Computed values

We ran MACE-MPA-0 (machine-learned potential) on Li4Ag2ZnSi in R3m (remark: without LO-TO splitting) and found that its top zone-centre optical mode is 376 cm-1.
When Na2TaNbO6 in R3 (+3% biaxial strain in the (0001) plane) is calculated with DFT (PBE), the lattice parameter along the a axis is 5.710 Å, the length of lattice vector c is 13.61 Å, the D_calc is 5.392 g/cc, the average nearest-neighbor distance ⟨d_NN⟩ is 2.058 Å, the distance from tantalum to the closest atom in its first coordination shell is 1.920 Å and the maximum first-shell bond length around tantalum is 2.121 Å.
When FeCo7 in Pmm2 is calculated with EAM (force field), the bulk modulus K is 181 GPa.
When Rb2PtS2 in Immm (-3.6% uniaxial strain along [100]) is calculated with HSE06@PBE, the calculated energy gap is 2.37 eV.
We ran DFT-LDA on 4H-silicon carbide (+1.5% biaxial strain in the (0001) plane) and found that its cell volume per atom is 10.4 A^3/atom. In experiments on unstrained SiC (R3m), the volume is 10.35 Å³/atom (diffraction).
We ran DFT (PBEsol) on CdZnSe2 in P-4m2 and found that its lattice parameter along the a axis is 4.119 Å, its length of lattice vector c is 5.905 Å, its D_calc is 5.565 g/cc and its average nearest-neighbor distance ⟨d_NN⟩ is 2.497 Å.
We ran DFT (PBEsol) on RbAgI2 in P-3m1 and found that its cell volume per atom is 35.4 A^3/atom.
We ran PBE+rVV10L on Al4Hf3C6 in R-3m (remark: doubtful: it includes the strain energy of another functional's geometry) and found that its formation energy per atom is -0.54 eV per atom.
When HfTaSi2 in Cmmm is calculated with r2SCAN meta-GGA, the density of states N(E) averaged over approximately E_F ± 0.2 eV is 0.441 states/eV per atom and the average Fermi velocity is 5.602 10⁵ m/s.
We ran DFT (PBEsol) on ZrNi6Si6 in P6/mmm (+0.75% uniaxial strain along [0001]) and found that its density of states N(E) averaged over approximately E_F ± 0.4 eV is 0.577 states/eV per atom, its strain-induced change in total energy is 0.895 meV/atom and its uniaxial tensile stress (negative in compression) is 2.955 GPa.
We ran DFT (PBE) on Cu2Cd3P10 in R3m (+0.5% uniaxial strain along [1-100]) (remark: doubtful) and found that its hole conductivity effective mass (directional harmonic mean) is 0.469 m_e.
We ran DFT (PBEsol) on Fe2PtNi in P4/mmm and found that its formation energy per atom is -0.15 eV per atom.